DFT results

r²SCAN predicts that barium beryllium oxide (BaBe4O5) (space group Pmn21) has a volume per atom of 11.3 Å^3/atom.
GGA-PBE predicts that perovskite LaZrO2N has a volume per atom of 14.2 Å^3/atom.
r²SCAN predicts that strontium cobalt oxide (Sr2Co2O5) (space group Pmmm) has a volume per atom of 12.6 Å^3/atom. Experimentally, Sr2Co2O5 (Ima2) has a volume of 13.36 Å³/atom (diffraction).
GGA-PBE predicts that cubic K3Sb has a volume per atom of 39.1 Å^3/atom. Measurements on it find a volume of 38.29 Å³/atom (diffraction).